DFT results

At the PET-OMat-S (machine-learned potential) level, a neutral missing nitrogen atom (site 1 of 8) in ordered Si0.5Ge2.5N4 (Pm) (28 atoms per supercell, pure elements as reference) shows a defect formation enthalpy ΔH_f of 2.94 eV.
According to RPBE+D3, Si substituting for Ga (site 1 of 2) in InGa2Al3As6 (Pm) (1 in 4) (remark: doubtful: it includes the strain energy of another functional's geometry) has a ΔE_sub of 1.37 eV.
According to PET-MAD-S 1.6 (machine-learned potential), AgAuIn2N2I2 (C2) has an average volume per atom of 24.3 Å3/atom.
According to DFT (LDA), neutral antisite nickel on the aluminum sublattice (next to 7 Al, 1 Ni and 3 Ru) in RuNiAl6 (P-6m2) (periodic cell with 32 atoms) has an average outward displacement of the defect's nearest neighbors of -0.096 Å and a maximum change in position of a host atom of 0.294 Å.
According to DFT (PBEsol), a (10-10)-oriented LiCd surface (R-3m) (film 4.3 angstroms in thickness) has a computed band gap of 0.00 eV.
At the PET-OMAD-S (machine-learned potential) level, a (110)-oriented TiMoSi4 surface (F222) (film 8.2 angstroms in thickness) shows a surface energy per unit area of 2.52 J/m2.
According to DFT (PBE), a (010)-oriented WP2 surface (Cmc21) (film 16.7 angstroms in thickness) has an average DOS within approximately ±0.2 eV of the Fermi level of 0.316 states/eV per atom.
At the PBE+rVV10L level, a neutral missing carbon atom (next to 3 Ga and 1 V) in GaVC2 (R3m) (periodic cell with 28 atoms) (remark: doubtful: the moment doesn't fit the electron count, so bands are partly filled on this k-mesh) shows a net spin magnetic moment per cell of 1.556 Bohr magnetons and a maximum spin magnetic moment on a single atom of 0.979 Bohr magnetons.
According to MACE-MPA-0 (machine-learned potential), Ta2NbN5 (Cmc21) has an aggregate shear-wave velocity V_S of 3.042 km s⁻¹ and a Debye temperature from elastic constants of 432.4 K.
According to DFT (PBEsol), the (001) surface of Fe (Fm-3m) (3.4 Å film) (remark: doubtful) has an average DOS within approximately ±0.2 eV of the Fermi level of 2.555 states/eV per atom.
According to r²SCAN+rVV10, a neutral F interstitial in Nb2O5 (Pbam) (28-atom cell) has a net spin magnetic moment per cell of 1 Bohr magnetons and a maximum spin magnetic moment on a single atom of 0.733 Bohr magnetons.
According to LAK, an isolated sheet of α-GeSe (thickness 1 layer) has a VBM depth below vacuum of 4.45 eV. Experiment gives GeSe (orthorhombic layered, Pnma) an ionisation energy of 5.48 eV (XPS).
At the optB88-vdW level, Li4InGa3Se8 (R3m) shows a computed band gap of 0.00 eV.
According to DFT (LDA), chlorine on the oxygen site in ScYO3 (R3c) (8.33% Cl-doped) has a computed maximum gap around the Fermi energy of 4.047 eV and a computed gap between the highest occupied and lowest unoccupied levels of 0.000 eV. Experiment gives ScYO3 (phase not stated) a band gap of 5.8 eV (film, co-sputtered on Ge).
According to DFT (PBE), Te2Se (C2) has a computed gap between the highest occupied and lowest unoccupied levels of 0.140 eV.
At the DFT (PBE) level, a (001)-oriented α-MoGe2 surface (film 12.8 angstroms in thickness) shows an average DOS within approximately ±0.2 eV of the Fermi level of 0.369 states/eV per atom.
According to DFT (PBE), CrSi2 (I4/mmm) has an average DOS within approximately ±0.4 eV of the Fermi level of 0.153 states/eV per atom.
At the PET-OMat-S (machine-learned potential) level, a (010)-oriented Al3P2As surface (Imm2) (film 5.9 angstroms in thickness) shows a surface energy per unit area of 0.92 J/m2.
At the hybrid DFT (HSE06) level, P2Se3 (P21/c) shows a computed lowest direct bandgap of 2.388 eV.
According to DFT (PBE), Ge2Sc3BiSe4Te4 (Pmm2) has a mass density of 5.507 g/cm3, an average nearest-neighbour interatomic distance of 2.771 Å, a unit cell dimension a of 5.723 Å, a b-axis length of 5.856 Å, a c-axis length of 11.84 Å and a mean nearest-neighbour (NN) distance of scandium for a coordination number of 6 of 2.874 Å.
At the SevenNet-0 (machine-learned potential) level, silicon on the arsenic site in In3NAsSb (P3m1) (site fraction 1/4) shows a ΔE_sub of 0.95 eV.
At the DFT (r2SCAN) level, the (100) surface of PtNiSi2 (Pmn21) (7.0 Å film) (remark: doubtful: it includes the strain energy of another functional's geometry) shows a surface energy per unit area of 1.75 J/m2.
At the DFT (PBE) level, a (100)-oriented Ga2AlP3 surface (I-4m2) (film 7.7 angstroms in thickness) (remark: doubtful: it includes the strain energy of another functional's geometry) shows a surface energy per unit area of 0.78 J/m2.
At the DFT (PBE) level, lead on the aluminum site in ordered Ga0.5Al0.5N (R3m) (site fraction 1/7) shows a net spin magnetic moment per cell of 0.926 Bohr magnetons and a maximum spin magnetic moment on a single atom of 0.123 Bohr magnetons.
According to DFT (PBEsol), Cd2HgZn3Se3Te3 (P31m) has a mass density of 6.103 g/cm3, an average nearest-neighbour interatomic distance of 2.588 Å, a unit cell dimension a of 7.390 Å, a c-axis length of 7.141 Å, a mean nearest-neighbour (NN) distance of mercury for a coordination number of 4 of 2.729 Å and a mean nearest-neighbour (NN) distance of cadmium for a coordination number of 4 of 2.713 Å.
At the DFT (PBE) level, MgZnAl4Se8 (F-43m) shows an electron effective mass of 0.11 mₑ.
At the LDA+SOC level, an isolated sheet of PtSSe (remark: doubtful) shows an E_vac − E_CBM of 4.43 eV.
At the DFT (PBEsol) level, a neutral missing silicon atom in CaMgSi (Pnma) (24 atoms per supercell, pure elements as reference) shows a defect formation enthalpy ΔH_f of 2.17 eV.
At the PBE+D3(BJ) level, a sheet of SnCuO2 (P4mm) (3 layers) shows an average nearest-neighbour interatomic distance of 2.026 Å, a vertical height h between the lowest and highest atoms of 10.20 Å and a mean interlayer spacing ⟨d⟩ of 4.325 Å.
According to PBE+D3(BJ)-ATM+SOC, a neutral Y vacancy (next to 3 Mg and 9 Y) in MgY (P-6m2) (24-atom cell, Mg-rich) (remark: doubtful: it includes the strain energy of another functional's geometry) has a defect formation enthalpy ΔH_f of 1.43 eV.
According to DFT (PBEsol), NbCu2 (Fd-3m) has a unit cell dimension a of 6.848 Å.
According to r²SCAN+D4, a (110)-oriented rock-salt RbBr surface (film 14.9 angstroms in thickness) has a computed lowest direct bandgap of 4.439 eV. In experiments on bulk RbBr (NaCl structure, Fm-3m), the band gap is 7.51 eV.